At the TM level, CdNi7 [No. 225] shows a cell volume per atom of 11 Å^3/atom.

At the optPBE-vdW level, HfMn2P2 [No. 139] shows a DOS within ~0.2 eV of EF of 0.714 states/eV per atom.

According to HSE12, MoNbSe4 [No. 38] (remark: doubtful: it includes the strain energy of another functional's geometry) has an energy difference ΔE with respect to the Pmmn ordered configuration of 1.184 meV per atom.

According to HSE06, Br2HgMn [No. 12] (constrained to the MnHgCl2 lattice) has a magnetic moment per atom of 0.0 Bohr magnetons per atom.

According to LDA, Pt2SnU2 [No. 127] has a magnetic moment per atom of 0.7 Bohr magnetons per atom.

According to r2SCAN, AuCu5Sn6 [No. 12] ([001], [010] shear strain component = +2.25%) has a DOS within ~0.4 eV of EF of 0.332 states/eV per atom.

At the HSE06+BSE level, Ba3MgTa2O9 [P-3m1] (at 9 GPa) shows a n_BSE(589 nm) of 2.199.

According to LDA, CrCsO6S [No. 149] (constrained to the CsMoSO6 lattice) has a largest single-site spin moment (m_max) of 1.044 μB.

According to PBEsol+DMFT, BaNiSe2O8 [R-3] has a maximum dynamically screened moment of a d shell in the paramagnetic state of 1.866 μB and a largest instantaneous d-electron local moment of 1.905 μB.

At the GFN1-xTB (tight binding) level, MoRu8 [I4/mmm] shows a bulk modulus K of 186 GPa.

At the PET-OMat-S (machine-learned potential) level, Mo2NiW2 [No. 1] shows a lowest zone-center optical phonon frequency (negative if imaginary) of 109.3 cm^-1.

According to PBEsol, PdPt5Ta4 [No. 123] has a lowest zone-center optical phonon frequency (negative if imaginary) of 40.67 cm^-1.

According to LDA (VWN), S6Se4Sn4V [No. 156] has a DOS within ~0.4 eV of EF of 0.286 states/eV per atom, a degree of spin polarisation around EF of 59.12 % and a largest single-site spin moment (m_max) of 1.276 μB.

According to PBEsol, FeHf3Rh2 [No. 123] (under biaxial strain of +2.4% in the (001) plane, other dimensions fixed) (remark: doubtful) has a magnetic moment per atom of 0.1 Bohr magnetons per atom.

At the r2SCAN+D3(BJ) level, Mo2S7Ta2Te [No. 156] (-0.5% [1-100] uniaxial strain) shows a DOS within ~0.4 eV of EF of 0.349 states/eV per atom, an energy difference ΔE with respect to the unstrained lattice of 0.325 meV per atom and a stress along the uniaxial loading direction (positive for tension) of -0.934 GPa.

According to MACE-MPA-0 (machine-learned potential), Mo5Nb2W [No. 44] has a G_Hill of 101.9 GPa, a Hill-averaged Young's modulus of 273.7 GPa, a ν (Hill average) of 0.343, a longitudinal sound velocity vl (polycrystalline) of 6.284 km s⁻¹, a transverse acoustic velocity vT in polycrystalline form of 3.073 km s⁻¹ and an elastic-constant Debye temperature TD of 405.0 K.

According to r2SCAN, Ag3AuCo3Rh [No. 115] (remark: doubtful: it relaxed to a cell whose proportions differ from the given one's by over 8%) has a formation energy of 0.3 eV/atom.

At the HSE03 level, θ-TaN [P-6m2] (-3.6% biaxial strain in the (10-10) plane) shows an energy difference ΔE with respect to the unstrained lattice of 81.53 meV per atom and a mean in-plane normal stress in the tension-positive convention of -36.09 GPa.

At the GFN1-xTB (tight binding) level, Pb7SSe5Te [R3m] (+3% uniaxial strain along [0001], other dimensions held) shows an energy difference ΔE with respect to the unstrained lattice of 5.223 meV per atom and a stress along the uniaxial loading direction (positive for tension) of 2.000 GPa.

At the rVV10 level, C13H16Ru [No. 19] (external pressure of 8 GPa) shows a cell volume per atom of 7 Å^3/atom. Experiment gives C13H16Ru (P212121) at ambient pressure a volume of 8.90 Å³/atom (150 K, diffraction).

According to PBEsol, Ag4Ge2S4SeTe [No. 8] (under biaxial strain of +1% in the (001) plane) (remark: doubtful: the gap is so narrow that the bands may be inverted) has a CBM effective mass of 0.07 m_0.

At the PBEsol level, CoGe2 [No. 64] (-2% [100] uniaxial strain) shows a calculated band-gap energy of 0.0 eV. When unstrained CoGe2 (phase not stated) is measured, the band gap is 0 eV (metallic, no gap).

At the r2SCAN+D4 level, C14H8Te2 [P21/c] (remark: without LO-TO splitting) shows a top zone-centre optical mode of 3193 cm^-1.

At the HSE06+D3 level, CSe2 [No. 60] shows a calculated band-gap energy of 3.1 eV.